orthorhombic VOCl [Pmmn], on the r2SCAN+U+rVV10 structure by PBE0 → theoretical smallest direct gap 3.91 eV [observed: band gap = 2.0 eV (orthorhombic layered oxyhalide (FeOCl type), optical absorption)]
triclinic Hg₇InS₆Cl₅ [P1̄] by HSEsol → theoretical smallest direct gap 2.56 eV